DFT results

TiCoH3 (Cmcm) / r2SCAN / largest atom-resolved magnetic moment 1.00 μB / saturation magnetic polarisation Js 0.00 T / spin polarization ratio at the Fermi energy (absolute value) 0.0 % / energy gain of the FM state over the most stable alternative spin configuration -28 meV per magnetic atom
AlCrF5 (No. 12) / r2SCAN+U+rVV10 (remark: the magnetic order is undecided) / largest atom-resolved magnetic moment 3.09 μB / saturation magnetic polarisation Js 0.55 T / energy gain of the FM state over the most stable alternative spin configuration 0.0 meV per magnetic atom
Mn4Pd6Hg5B4 (Immm) / r2SCAN (remark: the magnetic order is undecided) / largest atom-resolved magnetic moment 3.10 μB / saturation magnetic polarisation Js 0.00 T / spin polarization ratio at the Fermi energy (absolute value) 0.0 % / energy gain of the FM state over the most stable alternative spin configuration -1 meV per magnetic atom
Ca2VO4 (No. 62) / r2SCAN+U (remark: the magnetic order is undecided) / largest atom-resolved magnetic moment 0.72 μB / saturation magnetic polarisation Js 0.00 T / energy gain of the FM state over the most stable alternative spin configuration -1 meV per magnetic atom
HfTaFe3Be (No. 164) / r2SCAN / largest atom-resolved magnetic moment 2.16 μB / saturation magnetic polarisation Js 0.00 T / spin polarization ratio at the Fermi energy (absolute value) 0.0 % / energy gain of the FM state over the most stable alternative spin configuration -28 meV per magnetic atom
ScTi4S5 (No. 187) / r2SCAN (remark: the magnetic order is undecided) / largest atom-resolved magnetic moment 0.37 μB / saturation magnetic polarisation Js 0.00 T / spin polarization ratio at the Fermi energy (absolute value) 0.0 % / energy gain of the FM state over the most stable alternative spin configuration 0.0 meV per magnetic atom
NiMnAl2O6 (R3) / r2SCAN+U / largest atom-resolved magnetic moment 2.67 μB / energy gain of the FM state over the most stable alternative spin configuration -3.4 meV per magnetic atom
PuHf2O6 (No. 14) / r2SCAN (remark: the magnetic order is undecided) / largest atom-resolved magnetic moment 3.55 μB / saturation magnetic polarisation Js 0.43 T / energy gain of the FM state over the most stable alternative spin configuration 0.0 meV per magnetic atom
Ag2Mn3O8 (No. 12) / r2SCAN+U / largest atom-resolved magnetic moment 2.71 μB / saturation magnetic polarisation Js 0.56 T / spin polarization ratio at the Fermi energy (absolute value) 100 % / energy gain of the FM state over the most stable alternative spin configuration 44 meV per magnetic atom
GdNi4P2 (No. 136) / r2SCAN / largest atom-resolved magnetic moment 7.01 μB / saturation magnetic polarisation Js 0.00 T / spin polarization ratio at the Fermi energy (absolute value) 0.0 % / energy gain of the FM state over the most stable alternative spin configuration -5 meV per magnetic atom
PaTiAsH (P4/nmm) / r2SCAN (remark: the magnetic order is undecided) / largest atom-resolved magnetic moment 0.87 μB / saturation magnetic polarisation Js 0.30 T / spin polarization ratio at the Fermi energy (absolute value) 48 % / energy gain of the FM state over the most stable alternative spin configuration -1 meV per magnetic atom
RbUO3 (No. 221) / r2SCAN+U / largest atom-resolved magnetic moment 0.94 μB / saturation magnetic polarisation Js 0.00 T / energy gain of the FM state over the most stable alternative spin configuration -16 meV per magnetic atom; vs experimental value: ordered moment 0.2 μB (for U, low-temperature neutron powder diffraction)
Eu4Be3Si3F2 (No. 160) / r2SCAN (remark: the magnetic order is undecided) / largest atom-resolved magnetic moment 6.75 μB / saturation magnetic polarisation Js 1.45 T / spin polarization ratio at the Fermi energy (absolute value) 96 % / energy gain of the FM state over the most stable alternative spin configuration 0.0 meV per magnetic atom
YMnFeO4 (No. 12) / r2SCAN / largest atom-resolved magnetic moment 3.75 μB / saturation magnetic polarisation Js 0.00 T / energy gain of the FM state over the most stable alternative spin configuration -199 meV per magnetic atom
Mn2O3 (Pbcn) / r2SCAN+rVV10 / largest atom-resolved magnetic moment 3.17 μB / saturation magnetic polarisation Js 0.00 T / energy gain of the FM state over the most stable alternative spin configuration -47.7 meV per magnetic atom; vs experimental value: Mn2O3 (Pbca): ordered moment 3.5 μB (for Mn, 2 K, neutron powder diffraction)
NaGdSe2 (No. 166) / r2SCAN / largest atom-resolved magnetic moment 6.99 μB / saturation magnetic polarisation Js 0.00 T / energy gain of the FM state over the most stable alternative spin configuration -2 meV per magnetic atom